How well do first-principles methods describe SmNi3Ge3 (I4/mmm)?

### Lattice constant c
| source | value | notes |
|---|---|---|
| DFT-PBEsol | 24.91 Å | calculated |
| expt. | 25.137 Å | - |

### Volume
| source | value | notes |
|---|---|---|
| DFT-r2SCAN | 15.09 Å³/atom | calculated |
| expt. | 14.84 Å³/atom | diffraction |

### Lattice constant a
| source | value | notes |
|---|---|---|
| DFT-PBEsol | 4.11 Å | calculated |
| expt. | 4.066 Å | diffraction |